Simulation summary

According to GFN1-xTB (tight binding), orthorhombic ordered Sn0.6Ge0.4 in Imm2, orthorhombic has a volume of 29 Å³ per atom.
At the HISS level, CaPdSi2Ge in I4mm shows a volume of 18 Å³ per atom.
According to MS-PBEl, Fe2AlB2 in Cmmm (+2.4% uniaxial strain along [100]) has a volume of 9 Å³ per atom. When unstrained Fe2AlB2 (Cmmm) is measured, the volume is 9.28 Å³/atom (diffraction).
At the SCAN level, powellite (CaMoO4) shows a volume of 13 Å³ per atom. When it is measured, the volume is 12.98 Å³/atom (diffraction).